First-principles data

ordered In₀.₅Ga₀.₅N (P3m1), +2% biaxial strain in the (0001) plane
functional: SevenNet-l3i5 (machine-learned potential)
remark: without LO-TO splitting
highest-frequency Γ mode without LO–TO splitting: 599 cm⁻¹

VWN₂ (Imm2), -1% uniaxial strain along [100]
functional: PET-MAD-S 1.6 (machine-learned potential)
strain-induced change in total energy: 1.349 meV/atom
σ (uniaxial, tension positive): -4.650 GPa

stannic sulfide (Fd3̄m)
functional: DFT (LDA)
structural energy difference relative to the I4̄2d form: -110.6 meV/atom

tritin tetranitride (I4̄3d)
functional: DFT-PBE
remark: doubtful: it includes the strain energy of another functional's geometry
enthalpy of formation: 0.31 eV per atom

BiSbTe3 (R3m), at 8 GPa
functional: DFT-PBEsol
volume per atom: 27.4 Å3/atom

TiAl2 (Cmmm)
functional: optB88-vdW
lowest optical phonon frequency at Γ (imaginary shown as negative): 205.1 cm⁻¹

tetragonal La-4310, -1.6% biaxial strain in the (001) plane
functional: DFT-PBEsol
volume per atom: 11.4 Å3/atom
measured: unstrained La4Ni3O10 (Cmce): volume = 12.16 Å³/atom (diffraction)

ordered AgBr₀.₇₅Cl₀.₂₅ (Pm3̄m)
functional: PET-MAD-S 1.6 (machine-learned potential)
enthalpy of formation: -0.56 eV per atom